DFT results

tetragonal SrCaSF2 in No. 107, superlattice with 1/1 periodicity
functional: r²SCAN
highest zone-centre vibration of the computed cell: 359.8 cm⁻¹

rhombohedral LiVO2 in No. 166
functional: vdW-DF-C09
density of states within about 0.2 eV of the Fermi level: 0.532 states/eV per atom
mean Fermi velocity: 2.846 10⁵ m/s

rhombohedral Cd3HgS2Te2 in No. 160
functional: GGA-PBEsol
elastic constant C44: 12.53 GPa
Poisson's ratio (Hill average): 0.362
longitudinal speed of sound in a polycrystal: 3.345 km/s
transverse speed of sound in a polycrystal: 1.557 km/s
elastic Debye temperature: 169.2 K

hexagonal LiRh6Si4 in No. 187
functional: r²SCAN
volume: 14.0 Å³ per atom

trigonal BaSrZn2SiSn in No. 156
functional: r2SCAN+SOC
volume: 27.7 Å³ per atom

orthorhombic SrMoO4 in No. 63
functional: r²SCAN
remark: without LO-TO splitting
highest zone-center phonon frequency: 924 cm⁻¹
observed: SrMoO4 (I41/a): highest zone-centre phonon = 886 cm⁻¹ (powder, FT-Raman)

orthorhombic ScGe2 in No. 63, under biaxial strain of -1% in the (001) plane
functional: HSE12s
remark: without LO-TO splitting
highest zone-center phonon frequency: 288 cm⁻¹

trigonal Mo2STe3 in No. 164, under biaxial strain of -2% in the (0001) plane
functional: BEEF-vdW
remark: without LO-TO splitting
highest zone-center phonon frequency: 396 cm⁻¹

rhombohedral Al in No. 166
functional: MACE-MPA-0 (machine-learned potential)
highest zone-centre vibration of the computed cell: 241.3 cm⁻¹

rhombohedral ZnSnF6 in No. 148
functional: GGA-PBEsol
remark: without LO-TO splitting
highest zone-center phonon frequency: 596 cm⁻¹

trigonal CsYHgBr6 in No. 149, at 3 GPa
functional: HISS
computed band gap: 3.48 eV

trigonal SnWS2Te2 in No. 156
functional: rVV10
remark: doubtful
density of states within about 0.2 eV of the Fermi level: 0.548 states/eV per atom

rhombohedral Rb2LuGaCl6 in No. 148
functional: DSH+SOC
computed band gap: 5.93 eV

MnFeAl2 in Fm-3m
functional: PBEsol+DMFT
computed band gap: 0.00 eV

tetragonal Zr4GaSi in No. 97
functional: r²SCAN
formation energy: -0.69 eV per atom

tetragonal BaVN2 in No. 129
functional: SevenNet-0 (machine-learned potential)
formation energy: -1.03 eV per atom